{"compound": "RbCl", "space_group": "Pm-3m", "method": "PET-OMAD-S (machine-learned potential)", "G_VRH [GPa]": 11.35, "Hill Young's modulus EH [GPa]": 28.57, "elastic stiffness coefficient c11 [GPa]": 43.28, "elastic stiffness coefficient c12 [GPa]": 7.98, "elastic stiffness coefficient c44 [GPa]": 8.38, "Voigt-Reuss-Hill Poisson ratio ν_VRH": 0.259, "experiment": "RbCl (cubic, Fm-3m): shear modulus 7.5 GPa (polycrystal, 293 K), Young's modulus 21 GPa (polycrystal, 293 K); RbCl (rock salt, Fm-3m): Poisson's ratio 0.299 (298 K, Hill average from single-crystal stiffnesses, ultrasonic pulse)"}
{"compound": "Zn4TeSeS2", "space_group": "Cm", "system": "1 + 1 superlattice", "method": "SevenNet-l3i5 (machine-learned potential)", "G_VRH [GPa]": 20.41, "Hill Young's modulus EH [GPa]": 54.69, "frequency of the highest optical mode at Γ in the computed cell [cm-1]": 274.9, "Voigt-Reuss-Hill Poisson ratio ν_VRH": 0.340, "polycrystalline longitudinal sound velocity [km/s]": 4.220, "transverse acoustic velocity vT in polycrystalline form [km/s]": 2.080}
{"compound": "gallium(III) phosphide", "method": "MACE-MPA-0+D3(BJ) (machine-learned potential)", "G_VRH [GPa]": 39.44, "Hill Young's modulus EH [GPa]": 102.1, "elastic stiffness coefficient c11 [GPa]": 119.4, "elastic stiffness coefficient c12 [GPa]": 64.64, "elastic stiffness coefficient c44 [GPa]": 50.34, "Voigt-Reuss-Hill Poisson ratio ν_VRH": 0.295, "experiment": "shear modulus 56 GPa (polycrystal, 298 K), Young's modulus 140 GPa, C11 141.2 GPa (zincblende, single crystal, 300 K, n-type, 1-8e16 cm-3), C12 62.53 GPa (single crystal, 300 K), C44 70 GPa, Poisson's ratio 0.244 (isotropic average of measured elastic constants)"}
{"compound": "Co1 Pt1", "space_group": "P4/nmm, tetragonal", "system": "2/2 superlattice", "method": "EAM (force field)", "G_VRH [GPa]": 66.15, "Hill Young's modulus EH [GPa]": 180.2, "Voigt-Reuss-Hill Poisson ratio ν_VRH": 0.362, "polycrystalline longitudinal sound velocity [km/s]": 4.331, "transverse acoustic velocity vT in polycrystalline form [km/s]": 2.013, "Debye temperature from elastic constants [K]": 287.6, "experiment": "Co1 Pt1 (phase not stated): Young's modulus 196.13 GPa (tempered after quenching, partly ordered)"}